Simulation summary

Task: estimate the r2SCAN result for double perovskite Sr2ZnTeO6 (space group No. 87).
Answer: ΔHf -2.23 eV per atom

Task: estimate the r²SCAN+rVV10 result for sanbornite (barium disilicate).
Answer: ΔHf -3.21 eV per atom
As measured, it has a formation enthalpy of -609 kcal/mol (298 K).

Task: estimate the r2SCAN result for zirconium hydride (Zr8H) (space group No. 156) (non-spin-polarized).
Answer: D_calc 6.32 g/cm³, cohesion energy 5.37 eV per atom and DOS at EF 0.993 per eV per atom

Task: estimate the r²SCAN+rVV10 result for Ti7Bi (space group I4/mmm).
Answer: ΔHf -0.07 eV per atom

Task: estimate the r²SCAN with spin-orbit coupling result for CdAlSbSe (space group No. 160).
Answer: Rashba contribution to the spin texture at the conduction band edge (r2SCAN) 100 %, proportion of conduction band edge spin polarization along one axis, r2SCAN meta-GGA 50 %, r²SCAN-calculated overall uniaxial share of spin polarisation at the conduction band edge 50 % and valley splitting energy at the top of the valence band with the r2SCAN meta-GGA 0.000 meV

Task: estimate the r2SCAN result for zirconium nickel arsenide (Zr4Ni3As8) (space group No. 115).
Answer: elastic shear modulus 64 GPa and Young's modulus 166 GPa

Q: What does r²SCAN+rVV10 give for the W-Al compound WAl6 (space group No. 63)?
A: The ΔHf is -0.01 eV per atom.

Q: What does HSEsol give for beryllium tin antimonide (BeSnSb2) (space group No. 122)?
A: The total magnetic moment per atom is 0.00 Bohr magnetons per atom.

Q: What does r2SCAN give for a (11-20) slab of Zr-Pb-Sn compound Zr5Pb3Sn (space group No. 193)?
A: The WF is 3.92 eV.

Q: What does PBEsol give for A15 Cr3Ru?
A: The bulk modulus B0 is 290 GPa.

Task: estimate the r²SCANh result for ytterbium monoxide (YbO) (space group No. 225) (non-spin-polarized).
Answer: calculated Eg 0.00 eV
In the lab, YbO (Fm-3m) shows a band gap of 0.25 eV (film, optical absorption).

Q: What does r²SCANh give for Ga7Al24SbN32 (space group No. 8)?
A: The total magnetic moment per atom is 0.00 Bohr magnetons per atom.

Task: estimate the r2SCAN result for the (0001) surface of NiVTe2 (space group P-3m1).
Answer: surface energy σ 0.26 J m-2

Q: What does r2SCAN give for strontium bismuth oxide (Sr6BiO8) (space group No. 225)?
A: The ΔHf is -2.62 eV per atom.

Q: What does r²SCAN+D4 give for a (1 0 0) slab of orthorhombic germanium monosulfide (space group No. 62)?
A: The surface energy σ is 0.23 J m-2.

Q: What does r2SCAN give for Sc3Sb2S (space group No. 71)?
A: The ΔHf is -1.39 eV per atom.

Task: estimate the an optimally tuned hybrid (PBE-based) result for barium platinum titanium oxide (Ba6PtTi5O18) (space group No. 156).
Answer: tuned short-range exact-exchange mixing parameter 21.8 % and Wannier spread Ω of the orbital used for tuning 1.52 Å²

Q: What does HSE06 give for cesium gallium antimonide (Cs6GaSb3) (space group No. 11)?
A: The total magnetic moment per atom is 0.00 Bohr magnetons per atom.

Q: What does r²SCAN+rVV10 give for the (001) surface of GeSiSe3 (space group C2/m)?
A: The electron affinity Eea calculated with a semilocal XC functional is 4.24 eV and the depth of the valence band maximum below the vacuum level in semilocal DFT is 5.19 eV.

Q: What does r2SCAN give for Bi5Se5S2 (space group No. 12)?
A: The total magnetic moment per atom is 0.00 Bohr magnetons per atom.

Q: What does r2SCAN give for Sc3GeN (space group P4/mbm)?
A: The area fraction of {001} facets in the Wulff shape is 15 %.

Q: What does r2SCAN give for Rb2TeO3 (space group C2/m)?
A: The D_calc is 4.09 g/cm³, the energy relative to competing phases is 11 meV atom⁻¹ and the cohesion energy is 3.65 eV per atom.

Task: estimate the HSE06 result for ScSbO4 (space group No. 15).
Answer: total magnetic moment per atom 0.00 Bohr magnetons per atom

Task: estimate the the study of doping limits (r²SCAN+rVV10, against HSE06's band edges) result for SbAsSe3 (space group No. 62).
Answer: n-type Fermi-level limit below EC 0.20 eV, p-type doping limit relative to the valence band maximum 0.00 eV and min(n-type doping limit below CBM, p-type doping limit above VBM) 0.00 eV

Q: What does r2SCAN give for calciotantite (CaTa4O11)?
A: The D_calc is 7.58 g/cm³, the energy relative to competing phases is -13 meV atom⁻¹ and the cohesion energy is 7.29 eV per atom.
In experiments on it, the density is 7.6 g/cm³ (X-ray density).

Q: What does band alignment in G0W0 (on r²SCAN's bands) give for a (0 0 1) slab of Ruddlesden–Popper Ba3Zr2O7 (atoms: as cut)?
A: The G0W0 ionization potential is 5.44 eV and the G0W0 electron affinity is 0.22 eV.

Q: What does r2SCAN give for a (2 1 0) slab of nickel orthotitanate (Ni2TiO4) (space group No. 227) (remark: may be polar)?
A: The surface energy σ is 1.67 J m-2.

Task: estimate the r²SCAN+rVV10 result for a (1 0 1) slab of copper mercury aluminum selenide (CuHg2AlSe4) (space group No. 82) (remark: may be polar).
Answer: surface energy σ 0.52 J m-2

Task: estimate the r2SCAN result for a (10-10) slab of niobium chromium silicide (NbCrSi) (space group No. 189).
Answer: surface energy σ 2.79 J m-2

Task: estimate the HSE06 without dispersion (on r²SCAN+rVV10's structures) result for ZrSI (space group Pmmn) (scheme: MBD-FI, parts: layers).
Answer: HSE06 interlayer binding energy without van der Waals correction -1.9 meV/Å^2

Task: estimate the r2SCAN result for natisite-type lithium vanadyl silicate.
Answer: D_calc 3.21 g/cm³, energy relative to competing phases -7 meV atom⁻¹ and cohesion energy 5.69 eV per atom

Q: What does r²SCAN with spin-orbit coupling give for YTOS (Y2Ti2O5S2) (space group No. 139)?
A: The ΔSO (r2SCAN+SOC) is 0.125 eV, the spin splitting at the top of the valence band with the r2SCAN meta-GGA is 0.000 meV, the r2SCAN k-linear spin-splitting coefficient at the VBM is 0.00 eV Å, the Rashba character of the spin texture around the valence band maximum in r²SCAN is 0.00 % and the CB-edge spin splitting Δc from r2SCAN is 0.000 meV.